First-principles data

Crystal	Symmetry	System	Method	Remark	Result	experiment
ZrSi3O8	Cmmm	lattice fixed to that of GeSi3O8	PET-OMat-S (machine-learned potential)	-	lowest optical phonon frequency at Γ (imaginary shown as negative) -112.5 cm^-1	-
CuAlI4 (copper aluminum iodide)	-	sheet, +0.5% equibiaxial in-plane strain	PBE	-	lowest optical phonon frequency at Γ (imaginary shown as negative) -39.08 cm^-1	-
AsSi2TaO8	I-4m2	-	MACE-MPA-0 (machine-learned potential)	-	lowest optical phonon frequency at Γ (imaginary shown as negative) -141.0 cm^-1	-
Tl2SiF6	Fm-3m	-3% equibiaxial strain in (111)	PBEsol	-	lowest optical phonon frequency at Γ (imaginary shown as negative) 42.64 cm^-1; orientationally averaged electronic relative permittivity εr,∞ 2.697; mean long-wavelength refractive index 1.642; birefringence Δn (ne − no) -0.005	unstrained Tl2SiF6 (Fm-3m): refractive index = 1.546 (powder, at 589 nm, grain immersion in white light)
intermetallic NbV	Cmmm	+2.4% (010) biaxial strain, out-of-plane dimension fixed	MACE-MPA-0 (machine-learned potential)	-	lowest optical phonon frequency at Γ (imaginary shown as negative) 127.8 cm^-1	-
K3AgCr2O8 (potassium silver chromium oxide)	P-3m1	-	MACE-MPA-0 (machine-learned potential)	-	lowest optical phonon frequency at Γ (imaginary shown as negative) -34.94 cm^-1	-
tetragonal WO3	P4/nmm	+3% strain applied along the [110] axis	PBEsol	doubtful	lowest optical phonon frequency at Γ (imaginary shown as negative) -374.7 cm^-1	-
IrSe2	P-3m1	-1.2% biaxial strain in the (0001) plane	PBE+D3(BJ)	-	lowest optical phonon frequency at Γ (imaginary shown as negative) 159.0 cm^-1	-
Sr3Ti2NbO9 (strontium titanium niobium oxide)	P4/mmm	-	SevenNet-l3i5 (machine-learned potential)	-	lowest optical phonon frequency at Γ (imaginary shown as negative) 66.72 cm^-1	-
orthorhombic ScLaO3	-	+3% strain applied along the [100] axis	r²SCAN	-	lowest optical phonon frequency at Γ (imaginary shown as negative) 89.71 cm^-1	-
NaCo5O3F5	Cm	-	SevenNet-0 (machine-learned potential)	not the ground state	lowest optical phonon frequency at Γ (imaginary shown as negative) 67.06 cm^-1	-
wurtzite AlN	P63mc	-2.4% biaxial strain in the (0001) plane	PBEsol+D3(BJ)	-	lowest optical phonon frequency at Γ (imaginary shown as negative) 222.4 cm^-1	-
B2 OsSi	-	+1.5% [110]/[001] shear strain	MACE-MPA-0 (machine-learned potential)	-	lowest optical phonon frequency at Γ (imaginary shown as negative) 182.1 cm^-1	-
wurtzite ZnSe	-	+1% equibiaxial strain in (0001)	PBE	-	lowest optical phonon frequency at Γ (imaginary shown as negative) 49.87 cm^-1	-
intermetallic CoNi2Pd	P2/m	-	SevenNet-l3i5 (machine-learned potential)	-	lowest optical phonon frequency at Γ (imaginary shown as negative) 66.08 cm^-1	-
CuPt-ordered GaInSb2	-	-	PBE+D3(BJ)	-	lowest optical phonon frequency at Γ (imaginary shown as negative) 32.17 cm^-1	-
LuCo2SnGe	I4mm	-	PET-OMat-S (machine-learned potential)	-	lowest optical phonon frequency at Γ (imaginary shown as negative) 83.10 cm^-1	-
fluorite-type LuH2	Fm-3m	-1% biaxial strain in the (001) plane	PBEsol	-	lowest optical phonon frequency at Γ (imaginary shown as negative) 1014 cm^-1	-
AgBiO2	R-3m	-	SevenNet-0 (machine-learned potential)	-	lowest optical phonon frequency at Γ (imaginary shown as negative) 43.38 cm^-1	-
InAlPSb	R3m	+2% biaxial strain in the (0001) plane	SevenNet-l3i5 (machine-learned potential)	-	lowest optical phonon frequency at Γ (imaginary shown as negative) 59.23 cm^-1	-
marcasite-type RuP2	Pnnm	+3% biaxial strain in the (100) plane, other dimensions held	CHGNet 0.3.0 (machine-learned potential)	-	lowest optical phonon frequency at Γ (imaginary shown as negative) -98.36 cm^-1	-
Ti4C3N	Pm-3m	-	PBEsol	-	lowest optical phonon frequency at Γ (imaginary shown as negative) 296.2 cm^-1	-
H4MgZnO4	C2/m	-	PET-OMat-S+D3(BJ) (machine-learned potential)	-	lowest optical phonon frequency at Γ (imaginary shown as negative) 142.4 cm^-1	-
InAlPAs	P3m1	-	PBEsol	-	lowest optical phonon frequency at Γ (imaginary shown as negative) 63.66 cm^-1	-
Ta6WSi7 (tantalum tungsten silicide)	C2/m	-	MACE-MPA-0 (machine-learned potential)	-	lowest optical phonon frequency at Γ (imaginary shown as negative) -69.30 cm^-1	-
ScAlO3 (scandium aluminum oxide)	P4/mbm	-	MACE-MPA-0 (machine-learned potential)	-	lowest optical phonon frequency at Γ (imaginary shown as negative) -187.5 cm^-1	-
SiTeH2	P4/mmm	-	PBE	-	lowest optical phonon frequency at Γ (imaginary shown as negative) 43.89 cm^-1	-
CuBaTeF	P4/nmm	-	PBEsol	-	lowest optical phonon frequency at Γ (imaginary shown as negative) -34.07 cm^-1	-
Sb2S3	-	sheet	PBEsol	-	lowest optical phonon frequency at Γ (imaginary shown as negative) 55.73 cm^-1	-
Ag2GaAlO4	P-3m1	-	PBEsol	-	lowest optical phonon frequency at Γ (imaginary shown as negative) 40.92 cm^-1	-
Ga3NAs2	I-4m2	-	PBE+D3	-	lowest optical phonon frequency at Γ (imaginary shown as negative) 85.74 cm^-1	-
B2 AlPd	Pm-3m	-0.5% equibiaxial strain in (110)	MACE-MPA-0 (machine-learned potential)	-	lowest optical phonon frequency at Γ (imaginary shown as negative) 208.2 cm^-1	-